Computed values

crystal; space group; case; method; remark; result; experimental value
CuInHfSe₃; Cmcm; -; r2SCAN+rVV10; -; heat of formation -0.93 eV/atom; -
Nb₄C₃N; I4/mmm; -; r2SCAN meta-GGA; -; mean atomic volume 11.1 Å³/atom; -
Mo₂N; P6₃/mmc; -; r2SCAN meta-GGA; -; heat of formation -0.34 eV/atom; Mo2N (phase not stated): formation enthalpy = -19.5 kcal/mol (298.15 K, combustion calorimetry)
Tb₄Ga₂O₉; P2₁/c; temperature: 300; Boltzmann equation in PET-OMat, on a structure that the potential relaxed and DFT didn't; -; "wave-like tunneling fraction of κ_L at 300 K from the Boltzmann transport equation with a machine learning potential 27.00 %; 4-phonon scattering normalised by total scattering for heat-transporting modes at 300 K (phonon Boltzmann equation, MLFF) 8.0 %; cutoff MFP giving half of the total lattice thermal conductivity at 300 K by the BTE with a machine-learned force field 33.8 nm; BTE-calculated a-axis lattice thermal conductivity κ_L at T = 300 K using a machine learning potential (MLP) 2.15 W/m-K; κ_L along b at 300 K (BTE, MLIP) 1.54 W/m-K; c-axis κ_lat at 300 K from Boltzmann transport with a machine-learned force field 2.07 W/m-K"; -
CaV₂O₄; P2/c; -; r2SCAN+U; -; "maximum on-site magnetic moment 1.47 μB; μ_0M 0.00 T; energy advantage of parallel spin alignment over the best alternative arrangement -65 meV per magnetic atom"; CaV2O4 (antiferromagnetic low-temperature phase, P21/c): ordered moment = 1.06 μB (for V, neutron powder diffraction)
SnGeSe2; R3m; -; HSE06 hybrid DFT; -; theoretical band-gap energy 0.53 eV; -
Li₂Ge₃B₁₂(301) surface; P4₂/mmc; -; r2SCAN meta-GGA; -; WF 3.90 eV; -
MnTi₂O₆; P4₂/mnm; -; PBEsol+U, of the electrons alone, at long wavelengths; -; "index of refraction (n) 2.980; birefringence δ 0.250"; -
BaPdF₄; I4/mcm; -; r2SCAN+rVV10; -; heat of formation -2.85 eV/atom; -
H₂Se₄O₉; P-1; -; r2SCAN+rVV10; -; "crystal density 3.72 g/cc; decomposition energy (negative if stable) 25 meV/atom; cohesive energy E_c 3.51 eV/atom"; -
NiTiSi₂O₇; P2₁; temperature: 300; Boltzmann equation in PET-OMat, on a structure that the potential relaxed and DFT didn't; -; "MLIP-BTE ⟨κ_lat⟩ at 300 K 3.88 W/m-K; MLIP-BTE lattice thermal conductivity κ_L in the best-conducting direction at 300 K 4.32 W/m-K; phonon thermal conductivity κ_ph in the direction where it is lowest, from the Boltzmann equation with an ML potential at 300 K 3.26 W/m-K; max/min LTC anisotropy at 300 K (MLIP-BTE) 1.32; MLIP-BTE average κ_lat at 300 K with no isotope scattering 3.90 W/m-K; phonon ⟨Γ/ω⟩ at 300 K (MLIP, BTE) 2.24 %"; -
Li₂Zn₂Mo₂O₉(0001) surface; P-3c1; -; r2SCAN meta-GGA; perhaps lowered by a distortion; surface energy σ 0.58 J m-2; -
TiTaPt₄Zn₂(112) surface; P4/mmm; -; r2SCAN meta-GGA; -; surface energy σ 1.57 J m-2; -
Na₃VOS₃; Cmc2₁; -; HSE06 hybrid DFT; -; heat of formation -1.47 eV/atom; -
BeHfN2; P3m1; -; r2SCAN meta-GGA; -; theoretical band-gap energy 2.44 eV; -
TmZr₃; Pm-3m; -; r2SCAN meta-GGA; -; "crystal density 7.48 g/cc; decomposition energy (negative if stable) 123 meV/atom; DOS(E_F) 1.60 per eV per atom"; -